DFT results

| crystal | space group | system | method | result | experiment |
|---|---|---|---|---|---|
| CsAgCl2 | Cmcm, orthorhombic | - | DD-RSH-CAM with spin-orbit coupling | computed band gap 5.71 eV | optical gap = 4.17 eV (powder, UV-vis spectrum) |
| BaY2Se4 | Pnma | - | r2SCAN+rVV10 | net magnetic moment μ 0.00 μ_B/atom | - |
| LiYAg2P2 | P-3m1 | - | r2SCAN+rVV10 | computed band gap 0.16 eV | - |
| Cd3(BO3)2 | R-3c, rhombohedral | start: r²SCAN | G₀W₀@r2SCAN | minimum direct G0W0 band gap (r2SCAN starting point) 4.07 eV; offset of the smallest direct gap above the band gap in G0W0 starting from r2SCAN 0.14 eV | - |
| Li2SiF6 | R3 | - | r²SCAN | net magnetic moment μ 0.00 μ_B/atom | - |
| Na3Bi4 | I-43d, cubic | - | r2SCAN+rVV10 | crystallographic density Dx 7.14 g/cm³; E_hull (compound itself excluded from the hull) 188 meV/atom; cohesive energy per atom 2.08 eV/atom; total density of states (TDOS) at EF 0.31 per eV per atom | - |
| Sr2H3I | P-3m1 | - | HSE | computed Eg^dir 3.61 eV; computed Eg^SOC 3.02 eV | - |
| NaPt3O4 | Pm-3n, cubic | - | r²SCAN | RMS Fermi velocity vF,rms 7.85 10⁵ m/s | - |